Crystal, Symmetry, Case, Functional, Remark, Result, lab value
In2ScTl3Se6, "I4/mcm, No. 140", -, r²SCAN+rVV10, -, enthalpy of formation -0.87 eV/atom, -
CoNi3Te8(10-14), "R-3, No. 148", -, DFT-r2SCAN, perhaps lowered by a distortion, surface formation energy 0.38 J m-2, -
Ta4Sb7Se17, "P3, No. 143", -, r²SCAN+D4, -, volume per atom 25.9 Å3/atom, -
GeW8Se7S8, "P3m1, No. 156", -, r²SCAN+D4, the magnetic order is undecided, maximum on-site magnetic moment 0.22 μ_B; μ0M 0.00 T; magnetic energy difference ΔE = E_other − EFM (lowest-energy other order) -3 meV per magnetic atom, -
Nb6Sr2OF16, "I4/m, No. 87", -, DD-r²SCANH with spin-orbit coupling, -, difference between the lowest direct and fundamental band gaps (E_dir − Eg) in DD-r2SCANH 0.00 eV, -
GaCuLaSrO5, "Cm, No. 8", -, DFT-r2SCAN, -, calculated band gap 0.70 eV, -
OsLa(21-30), "P63/mmc, No. 194", -, DFT (LDA), -, work function 3.02 eV, -
SrBiAlTiO6, R3, (01-12) surface, DFT-r2SCAN, -, surface formation energy 1.14 J m-2, -
AlGaMg2BaN4, "P2/m, No. 10", -, DFT-r2SCAN, -, magnetization M 0.00 μ_B/atom, -
magnesium ferrite, "C2221, No. 20", -, DFT-r2SCAN, -, volume per atom 10.4 Å3/atom, MgFe2O4 (P4122): volume 9.98 Å³/atom (diffraction)
ZnMn3B4, "Pmmm, No. 47", -, DFT-r2SCAN, -, magnetization M 0.00 μ_B/atom, -
RbHf3TiN5, P3m1, -, DFT-r2SCAN, -, K0 166 GPa, -